When LaCrS3 (Pnma) (at 300 K) is calculated with r2SCAN, the phonon thermal conductivity in the a direction inside one 100 nm grain is 2.2 W/(m·K), the phonon thermal conductivity in the b direction inside one 100 nm grain is 5.7 W/(m·K) and the κ_L along c in a single 100 nm grain is 2.3 W/(m·K).
We ran r2SCAN on Na6CeO5 (I4mm) (at 300 K) and found that its upper cut-off frequency enclosing 50% of the integrated spectral thermal conductivity κ(ω) for 100 nm grains is 70 cm-1 and its upper cut-off frequency enclosing 90% of the integrated spectral thermal conductivity κ(ω) for 100 nm grains is 284 cm-1.
We ran r2SCAN+rVV10 on BiAl₂P (#122) (evaluated at temperature T = 300 K) and found that its cutoff frequency for 50% of the phonon heat transport is 32 cm-1 and its cutoff frequency for 90% of the phonon heat transport is 64 cm-1.
When CdSO₄ (#63) is calculated with r2SCAN, the static dielectric constant ε_0 is 9.8.
We ran HSE06 with spin–orbit coupling on Ba2ZnSbP (P21/m) and found that its intrinsic Seebeck coefficient at 600 K with DOS scattering is 728 μV K⁻¹ and its intrinsic Seebeck coefficient at 900 K with DOS scattering is 488 μV K⁻¹.
When TbH3 (P-3c1) is calculated with r2SCAN with spin–orbit coupling (remark: The undoped crystal's own electrons and holes change the coefficient by 10 μV/K or more up to 10¹⁹ per cm³ at 300 K, up to 10¹⁹ at 600 K and up to 10²⁰ at 900 K, and the second set's often at heavier doping and lower temperature too. Those values hang on the gap, and on giving electrons and holes the same relaxation time. r2SCAN can close a real gap. In the DFT code and without spin-orbit coupling, HSE06 gives these bands a gap of 0.27 eV), the intrinsic σ/τ along the a axis at room temperature is 0.65 ×10¹⁸ per Ω m s, the intrinsic σ/τ along the a axis at 600 K is 1.9 ×10¹⁸ per Ω m s, the intrinsic σ/τ along the a axis at 900 K is 3.4 ×10¹⁸ per Ω m s, the undoped electrical conductivity over relaxation time along the c axis at room temperature is 0.68 ×10¹⁸ per Ω m s, the undoped electrical conductivity over relaxation time along the c axis at 600 K is 1.9 ×10¹⁸ per Ω m s and the undoped electrical conductivity over relaxation time along the c axis at 900 K is 3.5 ×10¹⁸ per Ω m s.
When U₃SrK₄O₁₂ (#229) is calculated with r2SCAN, the atomic volume is 16.5 A^3/atom. When it is measured, the volume is 16.23 Å³/atom (diffraction).
We ran r2SCAN on Pb₃Zr₅Si (#193) and found that its average Zr vibrational frequency ω_av is 151 cm-1, its average Pb vibrational frequency ω_av is 98 cm-1 and its average Si vibrational frequency ω_av is 306 cm-1.
When ZrCs₄O₄ (#14) is calculated with r2SCAN+rVV10 (remark: without LO-TO splitting), the highest Γ-point phonon frequency is 688 cm-1.
When Tl3ScF6 (Fm-3m) is calculated with r2SCAN (remark: has imaginary modes), the largest imaginary phonon frequency is -102 cm-1, the max. phonon frequency is 536 cm-1 and the zone-center wavenumber ν_LO of the highest longitudinal mode is 533 cm-1.
We ran r2SCAN with spin–orbit coupling on electrons in the conduction band of HgCu₂GeTe₃S (#8) (remark: The undoped crystal's own electrons and holes change the coefficient by 10 μV/K or more up to 10¹⁹ per cm³ at 300 K, up to 10¹⁹ at 600 K and up to 10²⁰ at 900 K, and the second set's often at heavier doping and lower temperature too. Those values, of which some even have their sign reversed, hang on the overlap, and on giving electrons and holes the same relaxation time. r2SCAN can close a real gap. HSE06 gives these bands a gap of 0.27 eV) and found that its absolute Seebeck coefficient S(T = 300 K) at doping level N = 1e+18 cm⁻³ is 5 μV K⁻¹, its absolute Seebeck coefficient S(T = 300 K) at doping level N = 1e+19 cm⁻³ is -6 μV K⁻¹ and its absolute Seebeck coefficient S(T = 300 K) at doping level N = 1e+20 cm⁻³ is -44 μV K⁻¹.
We ran r2SCAN on HfLaSbO₆ (#163) and found that its √⟨u_c²⟩ of La at 298 K is 0.068 Å, its u_rms of La perpendicular to c at 298 K is 0.088 Å, its √⟨u_c²⟩ of Hf at 298 K is 0.087 Å, its u_rms of Hf perpendicular to c at 298 K is 0.062 Å, its √⟨u_c²⟩ of Sb at 298 K is 0.071 Å and its u_rms of Sb perpendicular to c at 298 K is 0.060 Å.